DFT results

| Crystal | Symmetry | System | Method | Remark | Result | measured |
|---|---|---|---|---|---|---|
| Pt2RbTe3 | R-3m, rhombohedral | - | r2SCAN+rVV10 | - | shear modulus of elasticity 16 GPa; modulus of elasticity 40 GPa | - |
| Cs2WO4 | Pnma | - | r2SCAN+rVV10 | - | magnetic moment per atom 0.00 μB per atom | - |
| V3AsTe3 | P63/m, hexagonal | (10-10) surface plane | r2SCAN meta-GGA | - | γ_surf 0.61 J/m^2 | - |
| Ca3Au2Bi2 | Immm | - | HSE06 with spin-orbit coupling | - | spin–orbit lowering of the HSE06 gap E_g 0.00 eV | - |
| Mo2NbO6 | P42nm, tetragonal | neutral missing Mo atom, Mo-rich conditions | r2SCAN+U | - | defect formation energy 3.31 eV | - |
| Sr3Al2O6 | R-3m | - | r2SCAN meta-GGA | - | mass density 4.06 g/cm^3; ΔE vs. competing phases 29 meV per atom; cohesive energy 5.87 eV/atom | - |
| Ga3MoN20O56 | P1, triclinic | (010) surface plane | r2SCAN+rVV10 | perhaps lowered by a distortion | γ_surf 0.20 J/m^2 | - |
| ReWHf | Imma, orthorhombic | - | r2SCAN meta-GGA | - | mass density 17.21 g/cm^3; ΔE vs. competing phases 9 meV per atom; cohesive energy 7.61 eV/atom; Fermi-level density of states 0.54 per eV per atom | - |
| SrV4O9 | P4/n | (001) surface | r2SCAN+U | - | ionization energy 3.60 eV | - |
| GeS2 (germanium disulfide) | I-42d, tetragonal | - | HSE06 hybrid DFT | - | calculated smallest direct gap 3.88 eV; calculated band gap in the presence of spin-orbit coupling 3.78 eV; mass density 3.07 g/cm^3; ΔE vs. competing phases 29 meV per atom | GeS2 (amorphous, glass): optical gap = 3.2 eV (approximate); GeS2 (orthorhombic, Fdd2): density = 2.94 g/cm³ (single crystal) |
| Zr5C3N2 | R-3m | - | r2SCAN+rVV10 | - | V/N 12.6 Å³ per atom | - |
| AlCa2F7 | Pnma, orthorhombic | - | r2SCAN meta-GGA | - | ΔH_f -4.09 eV/atom | - |
| Co2TaAl | Fm-3m | (110) surface | r2SCAN meta-GGA | - | adsorption energy E_ads of H at the r2SCAN level -0.99 eV; adsorption energy E_ads of S at the r2SCAN level -3.42 eV; r2SCAN-calculated ΔΔE_ads(H − S) 2.42 eV | - |
| BaCdO2 | Pnma | - | DD-r2SCANH with spin-orbit coupling | - | calculated band-gap energy 3.00 eV | - |
| honeycomb sodium iridate | - | (10-1) surface plane | r2SCAN meta-GGA | - | ionization energy 3.35 eV | - |
| Ti3NbC | C2/m | interstitial H | r2SCAN meta-GGA | - | H–host binding energy for a single guest atom 0.92 eV; effective volume of one added hydrogen atom 0.6 Å³; change in total magnetization of the cell upon insertion of one H atom 0.00 μ_B | - |
| Ba4O3(OH)2 | P-3m1 | - | r2SCAN meta-GGA | - | ΔH_f -2.35 eV/atom | - |
| Au7CaRa12 | R-3, rhombohedral | (02-21) surface plane | r2SCAN meta-GGA | - | γ_surf 0.36 J/m^2 | - |
| Zr2InTe4 | P2/m, monoclinic | - | r2SCAN+rVV10 | - | mass density 5.80 g/cm^3; ΔE vs. competing phases 50 meV per atom; cohesive energy 4.38 eV/atom; Fermi-level density of states 0.39 per eV per atom | - |
| Be3Fe2B | R-3m, rhombohedral | - | r2SCAN meta-GGA | - | ΔH_f -0.23 eV/atom | - |
| ZnCd3S4 | Pmn21, orthorhombic | - | r2SCAN meta-GGA | - | bulk modulus B_0 64 GPa | - |
| Sc3SiN | P4/mbm, tetragonal | - | r2SCAN meta-GGA | - | V/N 16.3 Å³ per atom | - |
| KCu2VSe4 | Ama2 | - | r2SCAN meta-GGA | - | mass density 4.46 g/cm^3; ΔE vs. competing phases -4 meV per atom; cohesive energy 3.75 eV/atom | - |
| 2H-tungsten disulfide | - | (0001) surface plane | r2SCAN+rVV10 | - | semi-local DFT electron affinity (EA) 4.20 eV; ionisation energy I at the semilocal level 5.29 eV | WS2 (R3m): electron affinity = 3.62 eV (film, 1 layer, inverse photoemission with UPS), ionisation energy = 5.74 eV (film, 1 layer) |
| TiSnO4 | Cmmm | Rh on Ti's site | r2SCAN, against HSE06's band edges | - | donor ionization energy ΔE_D from the conduction band edge 2.12 eV; acceptor energy level E_A measured from the top of the valence band 1.88 eV; energy separation between the deepest defect level and the nearest band edge 1.52 eV | - |
| Cs2GeTe4 | Pnma, orthorhombic | - | HSE06 hybrid DFT | - | calculated smallest direct gap 1.14 eV | - |
| VLi4S4 | Pnma, orthorhombic | - | r2SCAN+rVV10 | - | ΔH_f -1.32 eV/atom | - |
| Cs6Ge2O7 | P21/c | - | HSE06 hybrid DFT | - | calculated smallest direct gap 4.65 eV | - |
| α-yttrium disilicate | P-1, triclinic | Se interstitial | r2SCAN, against HSE06's band edges | - | donor ionization energy ΔE_D from the conduction band edge 3.71 eV; acceptor energy level E_A measured from the top of the valence band 3.99 eV; energy separation between the deepest defect level and the nearest band edge 2.83 eV | - |
| NaTiO5As | P21/c, monoclinic | (110) surface plane | r2SCAN+rVV10 | - | γ_surf 0.90 J/m^2 | - |
| CdInBr3 | Pnma | - | r2SCAN+rVV10 | - | magnetic moment per atom 0.00 μB per atom | - |
| CaZn2N2 | P-3m1 | - | r2SCAN meta-GGA | - | lightest principal electron mass 0.17 m₀; largest principal value of the conduction-band effective mass tensor 0.17 m₀; energy of the next band above the CBM at the same k-point, relative to the CBM 2.59 eV; smallest splitting between the lowest and next conduction bands near the conduction band minimum 2.49 eV; splitting between the spin-up and spin-down conduction band minima 0.00 eV; minimum eigenvalue of the hole effective-mass tensor 0.57 m₀ | - |